First-principles data

1. PtCaP in I4₁md, no. 109: HSE06 elastic tensor component C33 215.2 GPa, elastic tensor component C44 43.46 GPa, Poisson's ratio νH in the Hill approximation 0.326, polycrystalline longitudinal sound velocity 4.649 km/s, shear sound speed (polycrystalline) 2.361 km/s, θD from elastic constants 292.6 K
2. Bi₃Au₂CuCa₆ in Immm, no. 71: r²SCAN atomic volume 27.0 A^3/atom
3. Cu3VS3Te in R3m: MS-B86bl me* 1.76 m0
4. In₄TlBr₃I₂ in C2/m, no. 12: r²SCAN atomic volume 39.1 A^3/atom
5. ordered In₀.₅Al₀.₅P₀.₅Sb₀.₅ in P222₁, no. 17: r²SCAN directional harmonic mean hole mass ⟨1/mh*⟩⁻¹ 0.175 m0
6. ordered In₀.₂₅Ga₀.₅Al₀.₂₅Sb in Amm2, no. 38: PBEsol atomic volume 30.2 A^3/atom
7. PdIn2 in Fm-3m: LDA atomic volume 20.7 A^3/atom
8. Cs2NaZnF6 in Fm-3m, at 16 GPa: HSEsol (remark: doubtful: the average over energy may be far from the value at the Fermi level itself, and can even change the other way) density of states within about 0.2 eV of the Fermi energy 0.882 states/eV per atom
9. epsilon-indium monoselenide, -1.2% biaxial strain in the (0001) plane: r2SCAN+D3(BJ) calculated energy gap 1.06 eV [experimental value: unstrained InSe (P-6m2): band gap = 1.31 eV (4 K, near-band-edge photoluminescence peak)]
10. Cu₂BaSiS₃Se in P1, no. 1: AK13 me* 0.65 m0
11. WTaRuNi in Pmmm: HSE06 minimum optical phonon frequency ω_min at the Γ point (imaginary modes negative) 100.8 cm-1
12. InCu₄ in I4/m, no. 87: r²SCAN calculated density 9.175 g/cm³, avg. NN distance rNN 2.574 Å, lattice constant a 6.015 Å, lattice constant c 3.692 Å, mean interatomic distance between copper and its 12 nearest neighbouring atoms 2.659 Å
13. Al₂NbNi in P4/mmm, no. 123: MS1 formation energy -0.43 eV atom⁻¹
14. Al₂BNP₂ in Cm, no. 8: PBEsol atomic volume 13.8 A^3/atom
15. GaSc4N5 in Imm2: PET-OMat-S+D3(BJ) (machine-learned potential) (remark: without LO-TO splitting) highest-frequency Γ mode without LO–TO splitting 657 cm-1
16. CaTe (calcium telluride) in P6₃/mmc, no. 194, at 1.5 GPa, started as wurtzite: PBEsol minimum optical phonon frequency ω_min at the Γ point (imaginary modes negative) 54.55 cm-1, average high-frequency dielectric constant 5.249, orientationally averaged refractive index in the long-wavelength limit 2.291, optical birefringence (extraordinary minus ordinary) 0.288
17. ZrNi2In3 in P6/mmm: LDA density of states within about 0.2 eV of the Fermi energy 0.506 states/eV per atom
18. TaNbSi3C5 in P3m1, at 1.5 GPa: PBEsol+DMFT largest screened d-shell local moment in the paramagnetic phase 0.079 μB, largest equal-time local magnetic moment of any d shell 1.626 μB, quasiparticle mass enhancement 1.025
19. Y2RuNi in P4/mmm: r2SCAN+rVV10 product of resistivity and electron mean free path along the c direction 12.38 10⁻¹⁶ Ω m²
20. Sn₂O₃ (tin sesquioxide) in P2₁/c, no. 14: HISS calculated energy gap 2.48 eV
21. Cd₄SnSe₅ in I-4, no. 82: r2SCAN+rVV10+SOC atomic volume 30.0 A^3/atom
22. In4N2PAs in Pmm2: PBEsol atomic volume 20.5 A^3/atom
23. W₃Ti₅ in P4/mmm, no. 123: HSE06 density of states within about 0.2 eV of the Fermi energy 0.793 states/eV per atom
24. Hf2Nb2CN in Cmmm, on the lattice of Hf2Zr2CN: PBEsol EPC constant λ 0.582, electron mean free path (EMFP) at 300 K 3.438 nm